Simulation summary

When TiO2 (P63/mmc) is calculated with DFT-PBEsol, the theoretical density is 1.827 g/cm3, the mean nearest-neighbor separation is 1.806 Å, the lattice parameter a is 5.903 Å, the c is 9.622 Å and the average of the 4 shortest interatomic distances from the Ti site is 1.806 Å. In experiments on TiO2 (phase not stated), the density is 4.2 g/cm³ (300 K).

When InGa3N2As2 (Cmm2) is calculated with PET-OMAD-S (machine-learned potential), the Debye temperature ΘD from the average sound velocity is 340.6 K.

When V2Mn3CoPb2 (R3m) is calculated with optB88-vdW, the volume is 14.1 Å³ per atom.

We ran DFT-PBEsol on Ag6CdIn (P4/mmm) and found that its bulk modulus is 107 GPa.

We ran r2SCAN+rVV10 on CrPt12Zn3 (P4/mmm) (-1.5% biaxial strain in the (001) plane) and found that its density of states within about 0.4 eV of the Fermi energy is 0.769 states/eV per atom, its spin polarization near EF is 13.55 %, its max. atomic spin moment ms is 2.926 Bohr magnetons, its E(ε) − E(0) is 6.486 meV atom⁻¹ and its average in-plane normal stress (+ tensile, − compressive) is -4.910 GPa.

When MnP-type iridium monosilicide (Pnma) (+3% uniaxial strain along [010]) is calculated with DFT (r2SCAN), the lattice parameter a is 5.508 Å, the b-axis lattice constant is 3.367 Å, the c is 6.182 Å, the theoretical density is 12.76 g/cm3, the mean nearest-neighbor separation is 2.407 Å and the distance from iridium to the closest atom in its first coordination shell is 2.407 Å. Measurements on IrSi (Pnma) find a = 5.558, b = 3.211, c = 6.273 Å (diffraction, on the paper's own axes). Measurements on unstrained IrSi (MnP type, Pnma) find a density of 13.067 g/cm³ (X-ray density).

When carbon disulfide (Cmce) (+3% biaxial strain in the (010) plane) is calculated with HSE06+D3, the volume is 30.4 Å³ per atom.

When titanium oxyfluoride (P4/mmm) is calculated with DFT (r2SCAN), the theoretical density is 3.014 g/cm3, the mean nearest-neighbor separation is 1.895 Å, the lattice parameter a is 3.911 Å, the c is 3.668 Å and the average of the 6 shortest interatomic distances from the Ti site is 1.915 Å. Experiment gives TiOF2 (cubic, Pm-3m) a density of 3.09 g/cm³ (X-ray diffraction).

When Cr3Si-type trimolybdenum silicide (+3% biaxial strain in the (001) plane) is calculated with PET-OMAD-S (machine-learned potential), the volume is 15.0 Å³ per atom. Experimentally, unstrained Mo3Si (Pm-3n) has a volume of 14.61 Å³/atom (diffraction).

When MnPd2PtNi4 (P4/mmm) is calculated with MACE-MPA-0 (machine-learned potential), the volume is 13.1 Å³ per atom.

When Ti3TaC2N2 (R-3m) (+2.25% biaxial strain in the (10-10) plane, other dimensions held) is calculated with PET-OMAD-S (machine-learned potential), the E(ε) − E(0) is 18.38 meV atom⁻¹ and the average in-plane normal stress (+ tensile, − compressive) is 12.74 GPa.

When Ru9Mo (P-6m2) is calculated with SevenNet-0 (machine-learned potential), the volume is 14.2 Å³ per atom.

When Zr5Ti3Co2Ag6 (I4mm) (at 2.5 GPa) is calculated with DFT (r2SCAN), the magnetic moment per atom is 0.31 μB per atom.

We ran DFT-PBEsol on Ba3GaAlSn2 (Imm2) (remark: without LO-TO splitting) and found that its highest Γ-point phonon frequency is 323 cm^-1.

We ran MACE-MPA-0 (machine-learned potential) on BaSr2Co3O6 (C2) and found that its GH is 25.47 GPa, its modulus of elasticity (Hill average) is 68.89 GPa, its Poisson's ratio from the Hill-averaged bulk and shear moduli is 0.352, its speed of sound (longitudinal, polycrystalline) is 4.715 km s⁻¹, its transverse acoustic velocity vT in polycrystalline form is 2.252 km s⁻¹ and its Debye temperature ΘD from the average sound velocity is 298.4 K.

When ZnAc2O4 (I4/mmm) (+1% biaxial strain in the (001) plane) is calculated with r2SCANh, the calculated direct band gap is 4.279 eV.

When GeBr3 (R-3) is calculated with r2SCAN+D3(BJ), the volume is 34.8 Å³ per atom.

We ran hybrid DFT (HSE06) on epsilon-indium(III) sulfide (+1% uniaxial strain along [11-20], other dimensions held) and found that its mean nearest-neighbor separation is 2.566 Å, its distance from indium to the closest atom in its first coordination shell is 2.563 Å and its largest In–ligand distance in the first coordination shell is 2.725 Å.

We ran PET-OMat-S (machine-learned potential) on Zr4Pt2NiPd (P1) (P1 order with 67% unlike pairs) and found that its bulk modulus is 147 GPa.

We ran DFT-PBEsol on MnTiVO4 (Cm) (+0.8% biaxial strain in the (010) plane) and found that its volume is 10.3 Å³ per atom.

When Cs2SnBrCl3I2 (Fmm2) is calculated with evGW0@r2SCAN, the calculated band-gap energy is 3.90 eV.

We ran hybrid DFT (HSE06) on Mg2NiO4 (Cmmm) (on the lattice of Mg2PdO4) and found that its mean nearest-neighbor separation is 1.961 Å and its average of the 6 shortest interatomic distances from the Ni site is 1.905 Å.

When Nb4GaC3 (P63/mmc) (+0.8% biaxial strain in the (0001) plane) is calculated with DFT (r2SCAN), the density of states within about 0.4 eV of the Fermi energy is 0.308 states/eV per atom, the E(ε) − E(0) is 2.252 meV atom⁻¹ and the average in-plane normal stress (+ tensile, − compressive) is 3.581 GPa.

When Sn2Pb2SSe3 (P3m1) (at 1.5 GPa) is calculated with DFT (r2SCAN), the lattice parameter a is 5.021 Å, the c is 12.11 Å, the theoretical density is 5.781 g/cm3, the mean nearest-neighbor separation is 2.855 Å, the distance from lead to the closest atom in its first coordination shell is 2.901 Å and the largest Pb–ligand distance in the first coordination shell is 3.236 Å.